Simulation summary

In2AlPSb2 (C2/m) by DFT (PBE) → theoretical density 5.499 g/cc, ⟨dNN⟩ 2.669 Å, unit-cell parameter a 6.147 Å, lattice parameter b 5.877 Å, c 17.77 Å, lattice angle β of the conventional cell 92.41 deg
Ti3AlC2 (P63/mmc) by DFT (PBE) → theoretical density 4.218 g/cc, ⟨dNN⟩ 2.235 Å, unit-cell parameter a 3.079 Å, c 18.66 Å, mean first-shell distance at the Ti site 2.138 Å [measured: density 4.2 g/cm³ (312 MAX phase), a = 3.079, c = 18.589 Å (polycrystal, Rietveld refinement)]